Q: What does DFT (PBEsol) give for InPt2Sc (Fm-3m)?
A: The atomic volume is 17.2 Å³ per atom.

Q: What does PET-OMAD-S (machine-learned potential) give for MgO (P4_2/mnm) (-0.5% uniaxial strain along [110])?
A: The atomic volume is 12.4 Å³ per atom.
In the lab, unstrained MgO (Fm-3m) shows a volume of 9.34 Å³/atom (diffraction).

Task: estimate the PET-OMat-S (machine-learned potential) result for CrF6Y (R-3) (-1.5% biaxial strain in the (0001) plane).
Answer: atomic volume 17.1 Å³ per atom

Q: What does SevenNet-l3i5 (machine-learned potential) give for Ba3FGaO4 (I4/mcm)?
A: The atomic volume is 17.8 Å³ per atom.

Q: What does PET-OMAD-S (machine-learned potential) give for Si (C2/m) (+3% biaxial strain in the (001) plane)?
A: The atomic volume is 21.6 Å³ per atom.
When unstrained Si (Fd-3m) is measured, the volume is 20.02 Å³/atom (diffraction).

Task: estimate the SevenNet-l3i5 (machine-learned potential) result for wurtz-stannite Cu2MgS4Si.
Answer: atomic volume 19.0 Å³ per atom
Measurements on it find a volume of 18.83 Å³/atom (293 K, diffraction).

Task: estimate the WC result for LaBi2O4Br (P4/mmm) (-0.8% uniaxial strain along [100]).
Answer: atomic volume 18.3 Å³ per atom

Q: What does DFT (PBEsol) give for NiAs-type ScTe (P6_3/mmc) (-1% biaxial strain in the (11-20) plane)?
A: The atomic volume is 24.3 Å³ per atom.

Q: What does DFT (PBEsol) give for tetragonal BaO2 (I4/mmm) (-2% uniaxial strain along [100])?
A: The atomic volume is 15.9 Å³ per atom.
Experimentally, unstrained BaO2 (I4/mmm) has a volume of 16.33 Å³/atom (diffraction).

Q: What does DFT (PBEsol) give for S3SeSn2 (C2)?
A: The atomic volume is 28.4 Å³ per atom.

Task: estimate the r2SCAN meta-GGA result for FeOPdTe (P4/nmm) (-1.5% uniaxial strain along [110]) (remark: doubtful: it relaxed to a cell whose proportions differ from the given one's by over 8%).
Answer: atomic volume 17.0 Å³ per atom

Task: estimate the BEEF-vdW result for ZnAl2SiN4 (I-42m).
Answer: atomic volume 10.6 Å³ per atom

Task: estimate the DFT (PBEsol) result for AsAu (Imma).
Answer: atomic volume 19.7 Å³ per atom

Q: What does DFT (PBEsol) give for MgO2Zn (Cmmm) (+1.5% biaxial strain in the (001) plane)?
A: The atomic volume is 12.6 Å³ per atom.

Task: estimate the DFT (PBEsol) result for CsH2K4RbTe2 (I4/mmm).
Answer: atomic volume 32.3 Å³ per atom

Task: estimate the r2SCAN meta-GGA result for Ni2ScZr (Fm-3m).
Answer: atomic volume 16.0 Å³ per atom

Task: estimate the PET-OMat-S (machine-learned potential) result for HgMg3Mn2S6 (P3m1) (remark: not the ground state).
Answer: atomic volume 23.4 Å³ per atom

Task: estimate the BEEF-vdW result for Al2Ge (P-3m1).
Answer: atomic volume 19.6 Å³ per atom

Q: What does rVV10 give for BiAsSe (C2/m) (at 1 GPa)?
A: The atomic volume is 28.3 Å³ per atom.

Task: estimate the PET-OMAD-S (machine-learned potential) result for ZrAgGa2 (P4/mmm).
Answer: atomic volume 17.1 Å³ per atom

Task: estimate the DFT (PBEsol) result for Ge2W (P6_222).
Answer: atomic volume 14.9 Å³ per atom

Task: estimate the PET-OMAD-S (machine-learned potential) result for MoNTi (P4/nmm).
Answer: atomic volume 11.5 Å³ per atom

Task: estimate the vdW-DF-C09 result for Au3LiY4 (P4/mmm).
Answer: atomic volume 22.4 Å³ per atom

Task: estimate the rev-vdW-DF2 result for RbMgCsF4 (I4mm).
Answer: atomic volume 17.9 Å³ per atom

Q: What does r2SCAN meta-GGA give for Ti3Nb3Pt2 (Pmm2)?
A: The atomic volume is 16.6 Å³ per atom.

Task: estimate the rev-vdW-DF2 result for AuGeTe4 (C2/m) (-2.4% biaxial strain in the (010) plane).
Answer: atomic volume 27.2 Å³ per atom

Q: What does DFT-LDA give for Sn3S4Se2 (C2/m) (-3% uniaxial strain along [010])?
A: The atomic volume is 22.4 Å³ per atom.

Task: estimate the SevenNet-0 (machine-learned potential) result for FeNi2S4 (C2/m) (remark: doubtful: it relaxed to a cell whose proportions differ from the given one's by over 8%).
Answer: atomic volume 14.1 Å³ per atom
In experiments on FeNi2S4 (Fd-3m), the volume is 15.14 Å³/atom (diffraction).

Task: estimate the LAK result for AlCu2Ni (P4/mmm).
Answer: atomic volume 12.2 Å³ per atom

Q: What does r2SCAN+rVV10 give for Ge2Ru (Pnnm)?
A: The atomic volume is 16.5 Å³ per atom.

Q: What does DFT (PBEsol) give for Na2CaHfTe4 (P2/m) (at 6 GPa)?
A: The atomic volume is 25.7 Å³ per atom.

Task: estimate the sX-LDA result for CaInLaZn (F-43m).
Answer: atomic volume 27.7 Å³ per atom